With r2SCAN, we obtain for Al<sub>3</sub>Co<sub>4</sub>Ge (Im-3m, #229) a net spin moment of 0.00 μB per atom. Calculations on a neutral N monovacancy in Hf<sub>2</sub>Sc<sub>2</sub>HgN<sub>3</sub> (P6<sub>3</sub>/mmc, #194) (N-rich) with LDA yield a defect formation enthalpy ΔH<sub>f</sub> of 4.03 eV. With r2SCAN, we obtain for a neutral O monovacancy in InScO (R-3m, #166) a M<sub>tot</sub>(with vacancy) − M<sub>tot</sub>(pristine) of 0.00 μ_B. In experiments on LaB2C2 (P4/mbm), the volume is 11.55 Å³/atom (diffraction). With PBEsol, we obtain for LaB<sub>2</sub>C<sub>2</sub> (P4/mbm, #127) an average volume per atom of 11.3 Å3/atom. Calculations on BiGa<sub>4</sub>In<sub>12</sub>P<sub>15</sub> (P-4m2, #115) with r2SCAN yield a K<sub>0</sub> of 69 GPa. With r2SCAN, we obtain for KSc(CO3)2(102) surface (I-42d, #122) (remark: perhaps lowered by a distortion) an E<sub>surf</sub> of 0.39 J/m2. With r2SCAN, we obtain for Ag<sub>5</sub>Sr<sub>3</sub>S<sub>6</sub> (P31m, #157) an enthalpy of formation of -1.07 eV per atom. With r2SCAN, we obtain for MgV10Cu7 (C2/m) a site magnetic moment (max.) of 1.59 μ_B, a magnetisation μ<sub>0M</sub> of 0.01 T and an abs(P(E<sub>F</sub>)) of 0.00 %. Calculations on Au<sub>4</sub>W<sub>5</sub>Ta<sub>5</sub> (Cmmm, #65) with r2SCAN yield an average volume per atom of 16.9 Å3/atom. Calculations on CoNbSi (013) (Pnma, #62) (non-spin-polarized) with r2SCAN yield a workfunction of 4.37 eV. With r2SCAN, we obtain for AlGa<sub>11</sub>O<sub>18</sub> (P3, #143) a modulus of elasticity in shear of 107 GPa and a Young's modulus of elasticity of 280 GPa. Calculations on HfY<sub>11</sub>Ge<sub>6</sub>Se<sub>6</sub> (C2, #5) with HSE06 yield an enthalpy of formation of -1.54 eV per atom.